scheelite-type lead molybdate
functional: PBEsol
cell volume per atom: 14.7 Å3/atom
experiment: volume 14.90 Å³/atom (diffraction)

tetragonal Sc2RuZn2 in I4/mmm
functional: HSE06
cell volume per atom: 17.3 Å3/atom

rhombohedral alumina in R3m, +1.2% biaxial strain in the (10-10) plane
functional: HSE06
cell volume per atom: 9.1 Å3/atom
experiment: unstrained Al2O3 (R-3c): volume 8.47 Å³/atom (diffraction)

monoclinic In3GaP2Sb2 in C2, +2% biaxial strain in the (100) plane
functional: HSE06
cell volume per atom: 29.0 Å3/atom

ZnO2 in Pa-3
functional: PBEsol+D3(BJ)
cell volume per atom: 9.5 Å3/atom

rhombohedral MgHg2ZnTe4 in R3m
functional: PET-OMAD-S (machine-learned potential)
cell volume per atom: 32.6 Å3/atom

Ta2NiAl3 in P63/mmc
functional: EAM (force field)
remark: doubtful: it relaxed to a cell whose proportions differ from the given one's by over 8%
cell volume per atom: 16.0 Å3/atom

AgAlSiTe4 in I-4
functional: r2SCAN+D4
cell volume per atom: 30.5 Å3/atom

hexagonal SrGaSi in P-6m2
functional: SevenNet-0 (machine-learned potential)
cell volume per atom: 24.2 Å3/atom

tetragonal Mg2TeSe in P4/mmm
functional: vdW-DF3-opt1
cell volume per atom: 23.1 Å3/atom

tetragonal Pd2PtAu in P4/mmm
functional: PBEsol
cell volume per atom: 15.2 Å3/atom

hexagonal PtGeSi in P-62m
functional: optB88-vdW
cell volume per atom: 17.1 Å3/atom